{"compound": "hexagonal Nb1 Ni3", "space_group": "No. 194", "method": "MACE-MPA-0 (machine-learned potential)", "ΔE_f [eV per atom]": -0.28, "measured": "Nb1 Ni3 (Pmmn): formation enthalpy = -127.2 kJ/mol (powder, calorimetry)"}
{"compound": "Hf2Ti2C", "space_group": "P-3m1", "system": "on the lattice of Hf2Ti2O", "method": "HSE06", "N(E) within ~0.2 eV of E_F [states/eV per atom]": 0.405}
{"compound": "tetragonal Pt1 V1", "space_group": "No. 123", "system": "under biaxial strain of +2% in the (001) plane, other dimensions fixed", "method": "MEAM (force field)", "remark": "without LO-TO splitting", "maximum zone-center phonon frequency (no LO-TO splitting) [cm-1]": 598}
{"compound": "rhombohedral F6 Si1 Sr1", "space_group": "No. 148", "method": "PBEsol", "volume per atom [Å^3/atom]": 17.1}